In the lab, SnS2 (P-3m1) shows a band gap of 2.28 eV (single crystal, XPS and inverse photoemission). 2H-tin disulfide (P-3m1) was studied in GW (G0W0 from r2SCAN), where its computed band gap E_g equals 2.49 eV.